DFT results

1. Cd2Sc2InGaO8 in #12: DFT-PBE cell volume per atom 13.3 Å^3/atom
2. indium sesquioxide (In2O3) in #12: WC cell volume per atom 13.4 Å^3/atom [experiment: In2O3 (R-3c): volume 12.61 Å³/atom (diffraction)]
3. TiTaW2 in #123: DFT (LDA) cell volume per atom 15.7 Å^3/atom
4. SrCu2Al2O6 in #140: WC cell volume per atom 13.5 Å^3/atom
5. NbW2Si6 in #69, ε_[001] = +1%, uniaxial: CHGNet 0.3.0 (machine-learned potential) cell volume per atom 14.1 Å^3/atom
6. In3PAs2 in #156: PET-OMAD-S (machine-learned potential) cell volume per atom 27.3 Å^3/atom
7. fluorite-type cobalt disilicide in #225: DFT-PBE cell volume per atom 12.8 Å^3/atom [experiment: volume 12.87 Å³/atom (diffraction)]
8. MgZn2O3 in Cm: MACE-MPA-0+D3(BJ) (machine-learned potential) cell volume per atom 12.0 Å^3/atom